Simulation summary

According to PBEsol, orthorhombic S2Sc2Se [Immm] ([001]–[100] shear strain: +1.5%) has a m_h* (harmonic average over directions) of 0.308 m₀, a strain energy of 0.712 meV atom⁻¹ and a shear stress of 0.685 GPa.
At the GFN1-xTB (tight binding) level, cubic bismuth monotelluride (BiTe) [F-43m] shows a volume per atom of 45.5 Å³ per atom. Experimentally, BiTe (P-3m1) has a volume of 33.89 Å³/atom (diffraction).
According to PBEsol, D03 Mn3Ga [Fm-3m] (remark: not the ground state) has a volume per atom of 11.3 Å³ per atom.
According to WC, triclinic ordered Hf2.5Zr0.5Se4 [P1] (uniaxially strained by -1% along [001]) has a DOS within ~0.4 eV of E_F of 0.489 states/eV per atom.
According to GFN1-xTB (tight binding), trigonal PtS8SnTi2 [P3m1] (biaxially strained by -1.6% in the (0001) plane) (remark: doubtful: it relaxed to a cell whose proportions differ from the given one's by over 8%) has a strain energy of 3.294 meV atom⁻¹ and a half-trace of the in-plane stress tensor (compression negative) of -1.986 GPa.
At the PBEsol+DMFT level, hexagonal titanium monosulphide (TiS) [P-6m2] shows a largest long-lived d-shell local moment in the paramagnetic state of 0.046 μ_B, a largest unscreened (instantaneous) d-shell local moment of 1.580 μ_B and a quasiparticle mass renormalization of 1.193.
At the MS0 level, Ti5Ni3 [P4/mmm] (remark: doubtful: it includes the strain energy of another functional's geometry) shows an E_f of -0.32 eV atom⁻¹.
At the PBEsol level, orthorhombic CHfSiSn [Pmm2] shows a R at 589 nm of 43.93 %, a refractive index at 589 nm of 2.761, a k (589 nm) of 2.356, a refractive index at 193 nm of 1.698 and a k (193 nm) of 2.123.
At the MACE-MPA-0 (machine-learned potential) level, orthorhombic CoIrTa [Pmmm] shows an E_f of -0.41 eV atom⁻¹.
At the HSE06 level, monoclinic La7O12Y [Pm] shows a length of lattice vector a of 6.248 Å, a b of 3.555 Å, a c of 13.89 Å, a calculated density of 6.744 g/cm³, a mean distance to the closest neighbouring atom of 2.381 Å and an interaxial angle β in the conventional cell of 90.88 deg.
According to SevenNet-l3i5 (machine-learned potential), Ti3Mn5Co3Zn [P3m1] has a volume per atom of 12.4 Å³ per atom.
At the SevenNet-l3i5 (machine-learned potential) level, trigonal BaGeO6Os [P312] shows a shear modulus (VRH average) of 33.07 GPa, an isotropic Young's modulus in the Voigt–Reuss–Hill (VRH) scheme of 88.44 GPa, an elastic tensor component C11 of 177.7 GPa, an elastic tensor component C12 of 101.1 GPa, an elastic tensor component C13 of 51.47 GPa and an elastic tensor component C33 of 104.6 GPa.
At the SCAN level, hexagonal C2GeSnV4 [P-6m2] (remark: doubtful: it includes the strain energy of another functional's geometry) shows an E_f of -0.46 eV atom⁻¹.
At the PBEsol level, tetragonal Cs3FO4Te [I4/mcm] (remark: without LO-TO splitting) shows a highest phonon wavenumber at q = 0 (without LO–TO splitting) of 775 cm⁻¹.
According to r²SCAN, monoclinic CdO7Si2Zr [C2] (uniaxially strained by -1.5% along [100]) has a calculated energy band gap of 4.35 eV.
At the HSE06 level, trigonal Co4Mo3Sn2 [P-3m1] ([1-100]–[0001] shear strain: +3.38%) shows a net magnetic moment μ of 0.85 μB per atom.
At the SevenNet-0+D3(BJ) (machine-learned potential) level, monoclinic LuLF (LiLuF4) [P2/c] shows an E_f of -3.79 eV atom⁻¹.
According to vdW-DF, Sc3Se2S2 [C2/m] (remark: doubtful: it includes the strain energy of another functional's geometry) has an E_f of -1.98 eV atom⁻¹.
At the PBEsol level, orthorhombic O8Ti3W [Immm] (under biaxial strain of +2.4% in the (001) plane, other dimensions fixed) (remark: doubtful) shows a strain energy of 21.54 meV atom⁻¹ and a half-trace of the in-plane stress tensor (compression negative) of 13.33 GPa.
According to LDA, monoclinic HfN4ScZr2 [P2/m] (remark: doubtful: it includes the strain energy of another functional's geometry) has an E_f of -2.25 eV atom⁻¹.
According to PBEsol, tetragonal CoPt3 [I4/mmm] has an elastic tensor component C12 of 231.7 GPa, an elastic tensor component C13 of 212.6 GPa, an elastic tensor component C33 of 365.1 GPa, an elastic tensor component C44 of 129.6 GPa, a largest single-site spin moment (m_max) of 1.886 μ_B and a magnetocrystalline anisotropy energy (positive for an easy axis) of 0.738 meV atom⁻¹. When CoPt3 (L1_2 ordered, Pm-3m) is measured, the ordered moment is 1.64 μB (for Co, bulk, chemically ordered, polarized neutron scattering).
At the r²SCAN+rVV10 level, tetragonal AlCu2Ti3 [P4/mmm] shows a volume per atom of 14.6 Å³ per atom.
According to r²SCAN, SiC [P21/m] (at 2.5 GPa) has a DOS within ~0.2 eV of E_F of 0.135 states/eV per atom.
According to PBEsol, hexagonal dilithium disulfide (LiS) [P63/mmc] has a shear modulus (VRH average) of 21.45 GPa, an isotropic Young's modulus in the Voigt–Reuss–Hill (VRH) scheme of 54.37 GPa, an elastic tensor component C11 of 74.51 GPa, an elastic tensor component C12 of 33.33 GPa and an elastic tensor component C13 of 6.77 GPa.